Al1 Au1 S2 (space group R$\bar{3}$m) was studied in HSE, where its theoretical VBM–CBM gap equals 2.5 eV. Lu1 Rb1 Te2 (space group R$\bar{3}$m) (cell parameters taken from CsLuTe$_{2}$) was studied in AM05, where its theoretical VBM–CBM gap equals 1.3 eV. As1 Cu1 Mg1 P1 Y1 (space group Cm) was studied in HSE, where its theoretical VBM–CBM gap equals 0.7 eV. K2 Rb2 Se1 Te1 (space group R3m) was studied in HSE, where its theoretical VBM–CBM gap equals 2.7 eV. Within r²SCAN, Al3 Nb1 Ru4 (space group Pmmm) is found to have a theoretical VBM–CBM gap of 0.0 eV. Within HSE, Cd1 Cu1 Na1 S2 (space group P3m1) is found to have a theoretical VBM–CBM gap of 1.2 eV. Within r2SCAN+SOC, MgPt2In (space group P4/mmm) (on the lattice of MgNi2In) is found to have a theoretical VBM–CBM gap of 0.0 eV. Al1 Ca1 Ga1 Zn2 (space group F222) was studied in HSE12, where its theoretical VBM–CBM gap equals 0.0 eV. Mg1 S1 (space group F$\bar{4}$3m) was studied in DD-PBE0, where its theoretical VBM–CBM gap equals 5.3 eV. Cd3 Mg2 Se5 (space group R$\bar{3}$m) (+1.8% [1$\bar{1}$00]/[11$\bar{2}$0] shear strain) was studied in HSE, where its theoretical VBM–CBM gap equals 1.1 eV. F8 Si1 Sr2 (space group C2/m) (+2% strain applied along the [001] axis) was studied in HSE, where its theoretical VBM–CBM gap equals 8.8 eV. CuSi (space group Immm) (at 7.5 GPa) was studied in r2SCAN+rVV10, where its theoretical VBM–CBM gap equals 0.0 eV. In experiments on unstrained LaAlO3 (R-3c), the band gap is 5.6 eV (single crystal, optical measurement). Within PBEsol+D3(BJ), rhombohedral perovskite LaAlO$_{3}$ (+2.25% [1$\bar{1}$00]/[11$\bar{2}$0] shear strain) is found to have a theoretical VBM–CBM gap of 3.6 eV. Hg1 Pb1 Se1 (space group P3m1) (cell parameters taken from HgSnSe) was studied in GGA-PBEsol, where its theoretical VBM–CBM gap equals 0.0 eV. Ag2 Bi1 Te4 Y1 (space group P2/m) (cell parameters taken from Na$_{2}$YBiTe$_{4}$) was studied in GW (G0W0@r2SCAN), where its theoretical VBM–CBM gap equals 0.5 eV. Experiment gives unstrained Al1 Sb1 (zincblende, F-43m) a band gap of 1.6 eV (0 K). Within HSEsol, Al1 Sb1 ((111)-plane biaxial strain: -2%) is found to have a theoretical VBM–CBM gap of 1.5 eV. Within DSH, In1 N2 Sc1 (space group Pmma) is found to have a theoretical VBM–CBM gap of 2.1 eV. Within HSE, Mn1 Pt2 Ti1 (space group I4/mmm) is found to have a theoretical VBM–CBM gap of 0.0 eV. Au1 Cu1 Ge2 La1 (space group F222) was studied in r2SCAN+D3(BJ)+SOC, where its theoretical VBM–CBM gap equals 0.0 eV. Within HSE, Ca2 Cu1 O4 (space group I4/mmm) is found to have a theoretical VBM–CBM gap of 0.0 eV. CsInS2 (space group I-4m2) was studied in MS2, where its theoretical VBM–CBM gap equals 2.2 eV. Within LAK, Al3 N1 P2 (space group P$\bar{4}$m2) (+1.5% strain applied along the [001] axis) is found to have a theoretical VBM–CBM gap of 1.0 eV. Within PBEsol+DMFT, C2 Si1 Ti2 W1 (space group P6$_{3}$/mmc) is found to have a theoretical VBM–CBM gap of 0.0 eV. Al1 La2 (space group P4/mmm) (cell parameters taken from MgLa$_{2}$) was studied in HSE, where its theoretical VBM–CBM gap equals 0.0 eV.